According to r2SCAN+U, CsUF5 in Imma has an enthalpy of formation of -3.71 eV per atom.
According to r²SCAN, antiperovskite Mn4N in Pm-3m has an enthalpy of formation of -0.31 eV per atom. Experiment gives it a formation enthalpy of -30.75 kcal/mol (298 K).
At the r²SCAN level, HfFe3Co8Ga4 in R-3m shows an enthalpy of formation of -0.27 eV per atom.
According to r²SCAN, Ni2AuZn8 in C2/m has an enthalpy of formation of -0.16 eV per atom.
According to r²SCAN, Ba8Sr3 in C2/m has an enthalpy of formation of -0.03 eV per atom.
At the r2SCAN+rVV10 level, K3TlPo2 in Ibam shows an enthalpy of formation of -0.84 eV per atom.
At the r2SCAN+rVV10 level, RbTl2TaI8 in P2/m shows an enthalpy of formation of -0.74 eV per atom.
At the r²SCAN level, Ag2ZnAl3 in P4/mmm shows an enthalpy of formation of 0.04 eV per atom.
According to r²SCAN, NiRh3Pt4 in C2/m has an enthalpy of formation of -0.02 eV per atom.
At the r²SCAN level, MgZrRhIn in F-43m shows an enthalpy of formation of -0.55 eV per atom.
According to r2SCAN+U, NiWO4 (nickel tungsten oxide) in P21/c has an enthalpy of formation of -1.85 eV per atom. Experimentally, NiWO4 (P2/c) has a formation enthalpy of -1127 kJ/mol, or -1.947 eV/atom.
According to r²SCAN, Y2Fe3Si5 in Ibam has an enthalpy of formation of -0.55 eV per atom.
According to r²SCAN, Y3RuPd2 in P4/mmm has an enthalpy of formation of -0.74 eV per atom.
According to r²SCAN, NdMg5Ni in Cmcm has an enthalpy of formation of -0.13 eV per atom.
According to r2SCAN+U, YFe2O4 in P-1 has an enthalpy of formation of -2.42 eV per atom.
According to r²SCAN, V2NiGe in P21/m has an enthalpy of formation of -0.33 eV per atom.